DFT results

formula	symmetry	system	measured	theory	remark	result
Cu₈Si	I4/mmm, #139	-	-	r2SCAN+rVV10	-	net magnetic moment 0.00 μB per atom
Cu₂B₂SeS₃	C2, #5	-	-	r²SCAN	-	formation energy -0.38 eV per atom
Ga₄Mg₄Ca₃	Immm, #71	-	-	r²SCAN	-	net magnetic moment 0.00 μB per atom
MnCa₁₆Si₇O₃₂	P1, #1	-	-	r²SCAN	-	volume 12.3 Å³ per atom
Na3Mn2SbO6	C2/m	-	volume 11.72 Å³/atom (298 K, diffraction)	r²SCAN	-	volume 11.6 Å³ per atom
(311)-oriented Be₂PtRh surface	Fm-3m, #225	-	-	r²SCAN	-	surface energy 2.73 J/m²
(01-18)-oriented BaHfB₂O₆ surface	R-3c, #167	-	-	r²SCAN	-	surface energy 0.81 J/m²
double perovskite RuLa₂LiO₆	-	-	-	r²SCAN	-	density 6.51 g/cm³; energy above competing phases -51 meV/atom; cohesive energy 5.99 eV/atom
WSeS	P-3m1, #164	-	-	r2SCAN+rVV10	-	bulk modulus 56 GPa
Ca₃Tl₂Cl₈	R-3m, #166	-	-	r²SCAN	-	density 3.17 g/cm³; energy above competing phases 22 meV/atom; cohesive energy 3.84 eV/atom
(110)-oriented RhNi₃Si₈ surface	Pm-3m, #221	no spin	-	r²SCAN	-	surface energy 1.36 J/m²
TiFeO₃	P-1, #2	-	-	r2SCAN+U+rVV10	-	shear modulus 67 GPa; Young's modulus 180 GPa
Bi₄InLa₂	P-4m2, #115	-	-	r2SCAN+rVV10	-	formation energy -0.75 eV per atom
Ru₇Ba₂O₁₈	P-1, #2	-	-	r²SCAN	-	density 6.46 g/cm³; energy above competing phases -4 meV/atom; cohesive energy 5.19 eV/atom
(100)-oriented SnLu₃C surface	Pm-3m, #221	-	-	r2SCAN+rVV10	-	surface energy 1.36 J/m²
β-ZnP2	P21/c	(100) surface	-	r²SCAN	-	ionization potential 4.59 eV
chalcopyrite InAgS₂	-	W atom occupying an Ag lattice site (W_Ag)	-	the study of a defect (r2SCAN, against HSE06's band edges)	-	defect's formation energy in mid-gap, under the growth that favours it 3.84 eV
YRu2	P63/mmc	-	-	r2SCAN+rVV10	-	volume 17.4 Å³ per atom
Rb₆SeI₄	R-3c, #167	-	-	r²SCAN	-	density 3.38 g/cm³; energy above competing phases 49 meV/atom; cohesive energy 2.65 eV/atom
Er₃Dy	P6₃/mmc, #194	-	-	r²SCAN	-	bulk modulus 44 GPa
AlMg₂AgTe₄	I-42m, #121	Sb atom occupying a Te lattice site (Sb_Te)	-	the study of a defect (r2SCAN+rVV10, against HSE06's band edges, with one trapped carrier's self-interaction removed)	-	defect's formation energy in mid-gap, under the growth that favours it 1.24 eV
(01-15)-oriented CrAl₃Zn₂O₈ surface	R-3m, #166	-	-	r²SCAN	may be polar	surface energy 1.97 J/m²
Y₂C₃N₆	C2/m, #12	-	-	HSE	-	theoretical least direct gap 3.77 eV
(101)-oriented Al₂Pt₃Y surface	Imma, #74	-	-	r²SCAN	-	adsorption energy of whole H2S in r2SCAN -0.79 eV